With r²SCAN, we obtain for NaCaVO4 (Cmcm) a formation energy of -2.84 eV per atom.
With r²SCAN, we obtain for Gd2LuPt2 (C2/m) a formation energy of -1.08 eV per atom.
In experiments on LaZn (Pm-3m), the volume is 26.37 Å³/atom (diffraction). Calculations on LaZn (Cmcm) with r²SCAN yield a volume of 26.9 Å³ per atom.
Calculations on Li4NiN2 (Cm) with r²SCAN yield a largest atomic moment of 1.11 μB, a magnetisation of 0.29 T and a lead of parallel spins over the best other order of 4 meV per magnetic atom.
Calculations on ordered Cs0.5Rb0.5Sn (C2/c) with HSE yield a calculated band gap of 1.40 eV.
With r²SCAN, we obtain for BaMg4SiP2 (P4/mmm) a magnetic moment of 0.00 μB per atom.
Calculations on CaCuO2Br (P2221) with r2SCANh yield a calculated least direct gap of 0.83 eV, a density of 3.68 g/cm³ and an energy above competing phases of 90 meV/atom.
Calculations on Na2LiHg (F-43m) with r²SCAN yield a density of 4.39 g/cm³, an energy above competing phases of 53 meV/atom, a cohesive energy of 1.19 eV/atom and a states at Fermi level of 0.46 per eV per atom.